First-principles data

compound & space group & method & remark & result & measured \\
\hline
Li2Fe3WO8 & C2, No. 5 & r2SCAN+U & - & maximum magnetic moment on an individual atom 3.89 μB; μ_0M_s 0.00 T; energy change from FM to the most stable non-FM ordering -26 meV per magnetic atom & - \\
Ge3As2P & C2/m & r2SCAN+rVV10 & - & κL along a at 300 K (BTE, r2SCAN) 5.92 W/m-K; phonon thermal conductivity along b at 300 K from r²SCAN Boltzmann transport calculations 33.63 W/m-K; lattice thermal conductivity along [001] at 300 K obtained by solving the BTE with r2SCAN force constants 7.99 W/m-K; Λ at κ_cum/κL = 0.5 (r2SCAN phonon BTE, 300 K) 95.5 nm; average lattice thermal conductivity κL at 300 K without isotope scattering (Boltzmann transport equation, r2SCAN) 17.96 W/m-K; four-phonon (4ph) share of scattering among the phonons responsible for heat transport at 300 K from the Peierls–Boltzmann equation in r2SCAN 7.0 % & - \\
Ag2HgSiTe3Se & P1, No. 1 & r2SCAN+rVV10 & - & density ρ 6.50 g/cc; decomposition energy (negative if stable) 42 meV atom⁻¹; cohesive energy per atom 2.91 eV/atom & - \\
Ag2MgSiSe4 & I-4, No. 82 & derived from AMSET without the carriers' screening of phonons (r2SCAN's bands fitted to HSE06's, with spin-orbit coupling), and from the phonons' Boltzmann equation (r2SCAN+rVV10) & - & n-type zT_max at 600 K with κ_lat extrapolated from 300 K 0.64 & - \\
Mn2Fe3Al3 & Immm, No. 71 & r²SCAN & - & formation energy from the elements -0.18 eV/atom & - \\
aluminum arsenide & - & r²SCAN & without LO-TO splitting & highest Γ-point phonon frequency 358 1/cm & highest zone-centre phonon 363 cm⁻¹ (zinc blende, Raman) \\
Y2PtSi & Amm2, No. 38 & r²SCAN & - & shear modulus of elasticity 43 GPa; modulus of elasticity in tension 112 GPa & - \\
ZnGaPS & R3m, No. 160 & HSE06 & - & calculated minimum direct energy gap 2.85 eV & - \\